Compound & Symmetry & System & expt. & Theory & Result \\
\hline
Sr2SSe & R3m & - & - & GLLB-SC & calculated direct band gap 5.177 eV \\
Sn7Ge3Pb2 & P3m1 & - & - & PET-MAD-S 1.6 (machine-learned potential) & Voigt–Reuss–Hill shear modulus 19.80 GPa; Young's modulus E in the Hill approximation 51.52 GPa; second-order elastic constant C$_{11}$ 73.07 GPa; second-order elastic constant C$_{12}$ 29.80 GPa; second-order elastic constant C$_{13}$ 26.28 GPa; second-order elastic constant C$_{33}$ 77.23 GPa \\
calcium tin lead telluride Ca$_3$Sn$_2$PbTe$_6$ & C2/m & - & - & DFT (r2SCAN) & formation enthalpy -1.1 eV per atom \\
intermetallic Ni$_2$CuZn$_5$ & I4/mmm & - & - & hybrid DFT (HSE06) & calculated band gap E$_g$ 0.0 eV \\
tantalum titanium carbide Ta$_4$Ti$_2$C$_3$ & P3m1 & - & - & DFT (r2SCAN) & mass density 11.64 g/cm³; mean distance to the closest neighbouring atom 2.166 Å; a 3.089 Å; unit cell dimension c 14.77 Å; ⟨d$_{NN}$⟩ (Ti site, 3-fold coordination) 2.147 Å \\
calcium indium antimonide CaIn$_4$Sb$_2$ & C2/m & - & - & hybrid DFT (HSE06) & V/N 28 Å3/atom \\
3R-WS2 & R3m & at 2 GPa & WS2 (R3m) at ambient pressure: volume = 17.74 Å³/atom (diffraction) & GFN1-xTB (tight binding) & V/N 16 Å3/atom \\
intermetallic TaVIr$_2$ & I$\bar{4}$m2 & - & - & PET-OMat-S (machine-learned potential) & V/N 15 Å3/atom \\